Simulation summary

We ran MACE-MPA-0 (machine-learned potential) on CoNiCu in Cm (-1% uniaxial strain along [010]) and found that its energy relative to the unstrained cell is 0.719 meV/atom and its uniaxial stress, positive in tension is -2.101 GPa.
Measurements on GeO2 (rutile, P42/mnm) find a band gap of 4.68 eV (10 K, optical absorption). We ran DFT-PBEsol on β-quartz germanium dioxide and found that its calculated band gap is 2.98 eV.
We ran PET-OMat-S (machine-learned potential) on Mg₂OsH₆ (magnesium osmium hydride) in Fm-3m, #225 ((111)-plane biaxial strain: -1.5%) and found that its energy relative to the unstrained cell is 2.068 meV/atom and its mean in-plane stress, positive in tension is -2.673 GPa.
When HgSTe₄ in Pmmn, #59 is calculated with DFT-HSE06, the calculated band gap is 0.00 eV.
We ran DFT-PBEsol on an isolated sheet of MoVSe₄ (molybdenum vanadium selenide) and found that its mean distance to the nearest neighbour is 2.474 Å, its height between the outermost atoms is 3.324 Å, its lattice constant a is 3.267 Å, its lattice constant b is 5.661 Å and its mean distance from the Se site to its 3 nearest neighbours is 2.491 Å.
We ran DFT-PBEsol on Ge₃PdPt₃Si in Pm, #6 and found that its calculated band gap is 0.00 eV.
When Yb2RbTlS2Se2 in R3m is calculated with DFT-PBEsol, the volume is 26.3 Å³/atom.
When ordered W₀.₅Mo₀.₅Si₂ in P2, #3 ((001)-plane biaxial strain: -1.5%) is calculated with DFT-HSE06, the calculated smallest direct gap is 1.131 eV.
When lutetium tantalate in P-4m2, #115 is calculated with DFT-PBE (remark: doubtful), the lattice constant c is 5.397 Å.
We ran DFT-PBE on an isolated sheet of zirconium ditelluride and found that its ionization potential is 5.63 eV.
We ran SevenNet-0+D3(BJ) (machine-learned potential) on half-Heusler GeNiTi and found that its volume is 14.8 Å³/atom.
We ran DFT-PBEsol on divanadium carbide in Fd-3m, #227 (same cell size and shape as Ti₂C) and found that its elastic constant C11 is 9.99 GPa, its elastic constant C12 is 54.47 GPa and its elastic constant C44 is 51.41 GPa.
We ran rVV10 on TiInP2 in P4/mmm and found that its volume is 19.2 Å³/atom.
We ran AM05 on ordered Zr₀.₅Hf₀.₅O₂ in Cmmm, #65 and found that its volume is 12.7 Å³/atom.
We ran PET-OMat-S (machine-learned potential) on Cs2SnI6 in Fm-3m (-1% uniaxial strain along [111]) (remark: without LO-TO splitting) and found that its highest zone-center phonon is 149 cm-1.
When wurtzite-derived magnesium germanium nitride (ε_[010] = +3%, uniaxial) is calculated with PET-OMat-S (machine-learned potential), the energy relative to the unstrained cell is 6.228 meV/atom and the uniaxial stress, positive in tension is 5.329 GPa.
When BiIO₂Sr in Cmcm, #63 is calculated with DFT-PBEsol, the lowest optical phonon at the zone centre (negative if imaginary) is 54.91 cm⁻¹, the mean electronic relative permittivity is 5.067 and the long-wavelength refractive index (mean over directions) is 2.251.
We ran r²SCAN+rVV10 on TaZr₂N₃ (tantalum zirconium nitride) in I4/mmm, #139 (ε_[100] = +3%, uniaxial) and found that its calculated band gap is 0.00 eV.
When ordered Mg₀.₂₅Hg₀.₇₅Se in Pm, #6 is calculated with DFT-PBE (remark: doubtful: it includes the strain energy of another functional's geometry), the formation energy is -0.44 eV/atom.
We ran DFT (LDA) on silicon diselenide in Ibam, #72 ((100) in-plane biaxial strain of +1.5%, no out-of-plane cell relaxation) and found that its energy relative to the unstrained cell is 2.441 meV/atom and its mean in-plane stress, positive in tension is 0.961 GPa.
When TaIr₃O₈ (tantalum iridium oxide) in Cmmm, #65 (uniaxial [001] strain of -2.25%, laterally clamped) is calculated with SevenNet-l3i5 (machine-learned potential), the energy relative to the unstrained cell is 8.041 meV/atom and the uniaxial stress, positive in tension is -10.16 GPa.
When KNaHI in P4mm is calculated with SevenNet-l3i5+D3(BJ) (machine-learned potential), the lowest optical phonon at the zone centre (negative if imaginary) is 44.13 cm⁻¹.
When TiNbN2 in P4/mmm (+2% uniaxial strain along [100]) is calculated with rVV10, the volume is 10.6 Å³/atom.
We ran PBE+D4 on Cd₅S₃Se₃Zn in P3m1, #156 and found that its hole mass (harmonic mean over directions) is 0.273 m_e.